DFT results

Task: estimate the rigid-ion Morse (force field) result for SnSiO4 (Cmmm, no. 65) (under biaxial strain of +1.5% in the (010) plane).
Answer: volume per atom 10.3 Å^3/atom

Task: estimate the r²SCAN result for Nb (Im-3m) (at 12 GPa).
Answer: volume per atom 16.9 Å^3/atom
Measurements on Nb (Im-3m) at ambient pressure find a volume of 18.56 Å³/atom (diffraction).

Q: What does r²SCAN give for stannite Cu2CdSnSe4 (I-42m) (-1.6% biaxial strain in the (001) plane)?
A: The volume per atom is 24.3 Å^3/atom.
Experiment gives unstrained Cu2CdSnSe4 (I-42m) a volume of 24.26 Å³/atom (diffraction).

Task: estimate the GGA-PBEsol result for AlB4N5 (R3m, no. 160) (under biaxial strain of +2% in the (10-10) plane).
Answer: volume per atom 7.0 Å^3/atom